B11 ZrAg (P4/nmm) (at 12 GPa) was studied in DFT-r2SCAN, where its in-plane ρ_0 × λ (⊥ c) equals 11.32 10⁻¹⁶ Ω m² and its bulk resistivity × MFP, c direction equals 15.36 10⁻¹⁶ Ω m².
Within DFT-PBEsol, Zr2HfC (P63/mmc) is found to have an average volume per atom of 17.9 Å3/atom.
Within PET-OMAD-S (machine-learned potential), MgCu2-type BaPt2 is found to have a longitudinal wave speed c_L in a polycrystal of 3.490 km s⁻¹, a polycrystalline transverse sound velocity of 1.766 km s⁻¹ and a θ_D from elastic constants of 214.9 K.
Within DFT-PBEsol, InBNP (P3m1) is found to have a G_VRH of 76.49 GPa, an E_VRH of 193.3 GPa, a C11 of 250.5 GPa, a C12 of 71.46 GPa, a C13 of 55.71 GPa and a C33 of 371.0 GPa.
TaNb (Pm-3m) was studied in DFT-PBEsol (remark: without LO-TO splitting), where its ω_max(Γ) equals 196 cm^-1.
NiIr3 (P4/mmm) was studied in PET-OMat-S (machine-learned potential), where its average volume per atom equals 13.6 Å3/atom.
Ga2AlBN4 (P-42m) was studied in rev-vdW-DF2, where its hole conductivity effective mass (directional harmonic mean) equals 0.600 m0.
Al2SbP (P-4m2) was studied in DFT-PBE, where its average volume per atom equals 25.1 Å3/atom.
Ni3Sn2Te2 (R-3m) was studied in DFT-PBEsol, where its bulk modulus B equals 80 GPa.
RuCuAl2 (P4/mmm) was studied in DFT-PBEsol, where its ρ(300 K) equals 9.4 uOhm cm.
NaNCO (R3m) was studied in DFT-PBE, where its effective mass of electrons equals 0.66 m0.
Lu2Si2O7 (C2/m) was studied in DFT-PBEsol, where its calculated bandgap energy equals 4.61 eV. In experiments on it, the optical gap is 7.15 eV (10 K, exciton peak in synchrotron VUV luminescence excitation).
Within DFT-PBEsol, zinc-blende CdTe (F-43m) (+1% (001) biaxial strain) is found to have an isotropic Poisson ratio (VRH) of 0.344, a longitudinal wave speed c_L in a polycrystal of 3.209 km s⁻¹, a polycrystalline transverse sound velocity of 1.566 km s⁻¹ and a θ_D from elastic constants of 160.8 K. Measurements on unstrained CdTe (zincblende, F-43m) find a Poisson's ratio of 0.41, a longitudinal speed of sound of 3.4 km/s (300 K), a transverse speed of sound of 1.7 km/s (300 K) and a Debye temperature of 160 K (calorimetric, low-temperature limit).
Sr4SeS3 (Pm-3m) was studied in DFT-PBEsol, where its optical anisotropy Δn (n_e − n_o) equals 0.000.
K4HF3 (Pm-3m) was studied in DFT-PBEsol, where its optical anisotropy Δn (n_e − n_o) equals 0.000.
Within DFT-PBEsol, GeSi3 (Fmm2) is found to have a bulk modulus B of 80 GPa.
SrCaO2 (P4/mmm) was studied in PET-OMAD-S (machine-learned potential), where its G_VRH equals 64.37 GPa, its E_VRH equals 158.5 GPa, its maximum phonon frequency at Γ (simulation cell) equals 368.4 cm^-1, its excess enthalpy over a mechanical mixture of Fm-3m SrO and Fm-3m CaO equals 48.86 meV atom⁻¹, its isotropic Poisson ratio (VRH) equals 0.231 and its longitudinal wave speed c_L in a polycrystal equals 6.516 km s⁻¹.
RbYTe2 (R-3m) was studied in DFT (LDA), where its hole conductivity effective mass (directional harmonic mean) equals 0.300 m0, its G_VRH equals 19.57 GPa, its E_VRH equals 49.15 GPa, its C11 equals 60.55 GPa and its C12 equals 17.08 GPa.
VNbCB (P3m1) was studied in PET-MAD-S 1.6 (machine-learned potential), where its average volume per atom equals 10.5 Å3/atom.
CaSiF6 (Fm-3m) was studied in PET-MAD-S 1.6 (machine-learned potential), where its lowest q = 0 optical phonon frequency ν_opt (minus sign if imaginary) equals -36.61 cm^-1.
Within DFT-PBE, B19 TiPt (Pmma) is found to have a formation energy from the elements of -0.90 eV per atom.
Within DFT-PBEsol, Al3PAs2 (P3m1) (-1% biaxial strain in the (10-10) plane) is found to have an effective mass of electrons of 0.31 m0.
Within DFT-PBEsol, WMoC (R3m) is found to have a lowest q = 0 optical phonon frequency ν_opt (minus sign if imaginary) of 146.0 cm^-1, a 300 K lattice-scattering resistivity in the basal plane of 10.73 uOhm cm, a phonon-limited resistivity along the c axis at 300 K of 16.34 uOhm cm, a λ of 0.446 and an electronic MFP λ_e (T = 300 K) of 7.093 nm.
Within PET-OMAD-S (machine-learned potential), Pt4Te3S (I-42m) is found to have a G_VRH of 13.34 GPa, an E_VRH of 38.18 GPa, a maximum phonon frequency at Γ (simulation cell) of 321.0 cm^-1 and an isotropic Poisson ratio (VRH) of 0.430.